First-principles data

Task: estimate the PET-OMat-S (machine-learned potential) result for cubic indium arsenide (F-43m, no. 216).
Answer: cell volume per atom 30 Å3/atom
In the lab, InAs (F-43m) shows a volume of 27.79 Å³/atom (diffraction).

Q: What does SevenNet-l3i5 (machine-learned potential) give for rhombohedral TiBiScRuO6 (R3, no. 146)?
A: The cell volume per atom is 12 Å3/atom.

Task: estimate the PBE result for Sc3InN4 (C2/m).
Answer: cell volume per atom 12 Å3/atom

Task: estimate the PET-OMat-S (machine-learned potential) result for Ni3Sn2Bi2 (C2/m).
Answer: cell volume per atom 20 Å3/atom

Q: What does PBE give for AlGaSbBi (I212121)?
A: The cell volume per atom is 32 Å3/atom.

Task: estimate the PBE result for hexagonal LiY3S3Se2 (P-62m, no. 189).
Answer: cell volume per atom 35 Å3/atom

Q: What does PBE+D3(BJ) give for monoclinic YTaBr4Cl4 (P2, no. 3)?
A: The cell volume per atom is 31 Å3/atom.

Task: estimate the LDA result for trigonal InGaSe2 (P-3m1, no. 164).
Answer: cell volume per atom 26 Å3/atom

Task: estimate the PET-OMat-S (machine-learned potential) result for Pb2Sn2TeSe3 (I4/mmm).
Answer: cell volume per atom 30 Å3/atom

Q: What does PET-OMat-S (machine-learned potential) give for scheelite-type lead tungstate?
A: The cell volume per atom is 16 Å3/atom.
In the lab, it shows a volume of 14.89 Å³/atom (diffraction).

Task: estimate the CHGNet 0.3.0 (machine-learned potential) result for hexagonal titanium dioxide (P6_222, no. 180).
Answer: cell volume per atom 20 Å3/atom
When TiO2 (P42/mnm) is measured, the volume is 10.39 Å³/atom (300 K, diffraction).

Task: estimate the PBEsol+U result for cubic CdZnGa4O8 (F-43m, no. 216).
Answer: cell volume per atom 11 Å3/atom

Task: estimate the r2SCAN+D3(BJ) result for Sr2SeS (P4/mmm).
Answer: cell volume per atom 29 Å3/atom

Q: What does PBEsol give for monoclinic Zn3HgCd4Te8 (C2, no. 5)?
A: The cell volume per atom is 32 Å3/atom.

Q: What does optB88-vdW give for β-PtI2 (P21/c)?
A: The cell volume per atom is 33 Å3/atom.

Q: What does AM05 give for rhombohedral cadmium metasilicate (R32, no. 155)?
A: The cell volume per atom is 10 Å3/atom.
Experimentally, CdSiO3 (P21/c) has a volume of 12.62 Å³/atom (293 K, diffraction).

Q: What does PBE+D3(BJ) give for monoclinic hafnium trisulfide (P2_1/m, no. 11)?
A: The cell volume per atom is 20 Å3/atom.

Task: estimate the PW91 result for orthorhombic Zr3WRu2Si3 (Amm2, no. 38).
Answer: cell volume per atom 16 Å3/atom

Q: What does PBE give for cubic Si4Ge3C (P-43m, no. 215)?
A: The cell volume per atom is 19 Å3/atom.

Q: What does PET-OMat-S+D3(BJ) (machine-learned potential) give for tetragonal K2MgNiF6 (P4/mmm, no. 123)?
A: The cell volume per atom is 13 Å3/atom.

Task: estimate the LDA result for tetragonal Cd2TeS (P-4m2, no. 115).
Answer: cell volume per atom 28 Å3/atom

Q: What does PET-OMat-S (machine-learned potential) give for CuAu-I-type Ga2SbAs?
A: The cell volume per atom is 27 Å3/atom.

Q: What does AM05 give for hexagonal niobium carbide (P6_3/mmc, no. 194)?
A: The cell volume per atom is 11 Å3/atom.
Experimentally, NbC (Fm-3m) has a volume of 11.16 Å³/atom (diffraction).

Q: What does r²SCAN give for orthorhombic titanium disilicide (Immm, no. 71)?
A: The cell volume per atom is 14 Å3/atom.
When TiSi2 (Fddd) is measured, the volume is 14.14 Å³/atom (diffraction).